Calculated properties

compound	space group	case	theory	remark	result	observed
cadmium iodide	-	atomically thin sheet	HSE06@PBE	-	electron affinity χ 3.65 eV	-
Ti3VS8	P2/m	-	DFT (LDA)	doubtful: it includes the strain energy of another functional's geometry	formation energy per atom -1.35 eV/atom	-
Ti2STe3	P3m1	-	rev-vdW-DF2	doubtful	DOS near EF (about ±0.2 eV) 0.439 states/eV per atom	-
Mg6HgS7	R-3m	-	MACE-MPA-0 (machine-learned potential)	-	formation energy per atom -1.20 eV/atom	-
Co3NiSi8	Pm-3m	-1% uniaxial strain along [110]	DFT-r2SCAN	-	DOS near EF (about ±0.4 eV) 0.276 states/eV per atom; E_strain 0.723 meV per atom; applied uniaxial stress (σ > 0 for tension) -1.962 GPa	-
MgZn4O5	P63mc	-	MACE-MPA-0 (machine-learned potential)	-	B0 129 GPa	-
Cd2SeTe	P-4m2	-	DFT-PBE	-	B0 39 GPa	-
ScIn2BN4	Pm	-	BLYP	-	hole effective mass (harmonic mean over directions) 0.818 m₀	-
SiGe	P3m1	+1.2% biaxial strain in the (0001) plane	GFN1-xTB (tight binding)	without LO-TO splitting	highest-frequency Γ mode without LO–TO splitting 414 cm^-1	Si0.5Ge0.5 (diamond-type random alloy, Fd-3m): highest zone-centre phonon = 490 cm⁻¹ (film, 300 K, Raman scattering)
ScCrH2	Pmmm	+1% uniaxial strain along [001]	DFT-r2SCAN	-	DOS near EF (about ±0.2 eV) 0.293 states/eV per atom; average Fermi velocity 3.609 10⁵ m/s; spin polarisation of the electronic states near the Fermi level -5.34 %; largest local spin magnetic moment μ_spin 2.877 μ_B	-
SnGeSiS6	Cc	-	DFT-PBE	-	V/N 25.7 A^3/atom	-
MoAg	Cmmm	-	MACE-MPA-0 (machine-learned potential)	without LO-TO splitting	highest-frequency Γ mode without LO–TO splitting 173 cm^-1	-
MgInAlO4	Imma	-2.25% biaxial strain in the (001) plane, other dimensions held	DFT-r2SCAN	-	average distance from each atom to its closest neighbor 1.951 Å; minimum first-shell distance around Al 1.900 Å; maximum first-shell bond length around aluminum 1.955 Å	-
rock salt calcium oxide	Fm-3m	-	PBE+D3	-	hole effective mass (harmonic mean over directions) 0.851 m₀; arithmetic mean of the Voigt and Reuss shear moduli 78.52 GPa; modulus of elasticity (Hill average) 190.3 GPa; elastic stiffness coefficient c11 221.8 GPa; elastic stiffness coefficient c12 54.38 GPa	shear modulus = 76.1 GPa (polycrystal, 298 K), Young's modulus = 200 GPa (ceramic), C11 = 226 GPa, C12 = 62 GPa
AgCuNiSn	Pmm2	-	DFT-PBE	-	V/N 15.9 A^3/atom	-
In2GeSiO7	Cm	-	MACE-MPA-0+D3(BJ) (machine-learned potential)	-	formation energy per atom -2.16 eV/atom	-